{"compound": "CaF2-type NiSi2", "method": "GFN1-xTB (tight binding)", "mean atomic volume [Å³/atom]": 15.0, "expt.": "volume = 13.17 Å³/atom (diffraction)"}
{"compound": "In2GaPSb2", "space_group": "I-4m2, tetragonal", "system": "uniaxial strain ∥ [001]: +2%, transverse dimensions constant", "method": "DFT-PBEsol", "calculated energy band gap [eV]": 0.00}
{"compound": "Cu2Al3", "space_group": "P-3m1, trigonal", "system": "-1.6% biaxial strain parallel to (0001)", "method": "EAM (force field)", "remark": "without LO-TO splitting", "highest-frequency Γ mode without LO–TO splitting [cm⁻¹]": 313}
{"compound": "FeCo2Ni3", "space_group": "C2/m, monoclinic", "system": "at 5 gigapascals", "method": "DFT-PBEsol", "net magnetic moment μ [μ_B/atom]": 1.31}
{"compound": "delta-AuSn", "system": "ε_[11-20] = -2%, uniaxial", "method": "LAK", "near-Fermi-level density of states (DOS, window half-width ≈ 0.2 eV) [states/eV per atom]": 0.335, "average Fermi velocity [10⁵ m/s]": 11.53, "uniaxial stress (+ tensile, − compressive) [GPa]": -0.538}
{"compound": "CdZn5S6", "space_group": "Cm, monoclinic", "method": "PW91", "calculated energy band gap [eV]": 1.95}
{"compound": "Ga3In2PAs4", "space_group": "R3m", "method": "PBE+D3(BJ)", "remark": "doubtful: the cell isn't fully relaxed", "enthalpy of formation [eV per atom]": -0.24}
{"compound": "Ti2PdAu", "space_group": "Pmm2", "method": "rSCAN", "near-Fermi-level density of states (DOS, window half-width ≈ 0.2 eV) [states/eV per atom]": 0.942, "average Fermi velocity [10⁵ m/s]": 3.009}